DFT results

BaSe in Fm-3m, on the lattice of SrSe by GW (G0W0@PBE) => calculated E_g^dir 2.890 eV [measured: unstrained BaSe (NaCl structure, Fm-3m): smallest direct gap = 3.66 eV (2 K, at X)]
alpha-molybdenum diboride, biaxial ε_∥ = -3%, (0001) plane by r²SCAN => V/N 8.5 Å^3/atom [measured: unstrained MoB2 (P6/mmm): volume = 8.36 Å³/atom (diffraction)]